Calculated properties

GdFe6Al6 [#71]
functional: PBE+U
formation energy: -0.37 eV per atom

B5P3As2 [R3m]
functional: MACE-MPA-0 (machine-learned potential)
formation energy: -0.23 eV per atom

TiGeO4 [#115]
functional: PBE
remark: doubtful: it includes the strain energy of another functional's geometry
formation energy: -2.14 eV per atom

WSSe [#187]
functional: PBE+D3(BJ)
formation energy: -0.75 eV per atom

TaSiC2 [#6]
functional: r2SCAN
remark: doubtful: it includes the strain energy of another functional's geometry
formation energy: -0.05 eV per atom

B2SbAs [#115]
functional: PBE
formation energy: 0.23 eV per atom

MoS2, 2D form
functional: PBE
formation energy: -0.75 eV per atom

CuRhAs [P-62m]
functional: PET-OMat-S (machine-learned potential)
formation energy: -0.16 eV per atom

NiO [#166]
functional: rSCAN
remark: doubtful: it includes the strain energy of another functional's geometry
formation energy: -1.18 eV per atom
experiment: formation enthalpy -239.7 kJ/mol (powder, 298 K, experimental value from Kubaschewski's thermochemical tables)

MgSiO3 [#161]
functional: SCAN
remark: doubtful: it includes the strain energy of another functional's geometry
formation energy: -2.95 eV per atom
experiment: MgSiO3 (I): formation enthalpy -1548.9 kJ/mol, or -3.2107 eV/atom (298.15 K, HF solution calorimetry)

cinnabar-type CdTe [#152]
functional: r2SCAN+D3(BJ)
formation energy: -0.44 eV per atom
experiment: CdTe (F-43m): formation enthalpy -103 kJ/mol (298 K)

CdHgSeTe [R3m]
functional: PBEsol
formation energy: -0.31 eV per atom

Ba2ScTaO6 [#123]
functional: PBEsol
formation energy: -3.24 eV per atom

TiMoAl2 [Amm2]
functional: PBEsol
formation energy: -0.25 eV per atom

PdHg7 [Pmm2]
functional: PET-OMAD-S (machine-learned potential)
formation energy: -0.05 eV per atom

ThCo2H2 [#191]
functional: r2SCAN
formation energy: -0.16 eV per atom

Pb2HfTiO6 [I4/m]
functional: r2SCAN
formation energy: -2.70 eV per atom

MgHg3S4 [#6]
functional: MACE-MPA-0 (machine-learned potential)
formation energy: -0.45 eV per atom

WMoN2 [#164]
functional: PBEsol
remark: doubtful: it includes the strain energy of another functional's geometry
formation energy: -0.72 eV per atom

TiTaGe4 [#22]
functional: PET-OMAD-S (machine-learned potential)
formation energy: -0.42 eV per atom

Dy4CoCd [#216]
functional: PBE
formation energy: -0.26 eV per atom

Cd6S3Se2Te [P31m]
functional: PET-OMAD-S (machine-learned potential)
formation energy: -0.55 eV per atom

Mg3Zn3S5Se [#156]
functional: PBEsol
formation energy: -1.08 eV per atom

Ge2Ga2Te5 [#164]
functional: PET-OMAD-S (machine-learned potential)
remark: doubtful: it includes the strain energy of another functional's geometry
formation energy: -0.14 eV per atom

Fe4Co3Pt [#123]
functional: PET-OMat-S (machine-learned potential)
formation energy: -0.06 eV per atom

Sc2GaAlS6 [#146]
functional: PBE
formation energy: -1.27 eV per atom

MoWSe4 [#187]
functional: SevenNet-l3i5 (machine-learned potential)
remark: doubtful: it includes the strain energy of another functional's geometry
formation energy: -0.60 eV per atom

Mn2PbBi [#38]
functional: PBE
formation energy: 0.34 eV per atom

HfWSi2 [#123]
functional: revTPSS
remark: doubtful: it includes the strain energy of another functional's geometry
formation energy: -0.29 eV per atom

Ba8Sb4OH2 [#139]
functional: r2SCAN
formation energy: -1.42 eV per atom

Ta2Si4C3Ge3 [#156]
functional: rev-vdW-DF2
formation energy: 0.23 eV per atom

AuInO2 [#156]
functional: r2SCAN
remark: doubtful: it includes the strain energy of another functional's geometry
formation energy: -0.56 eV per atom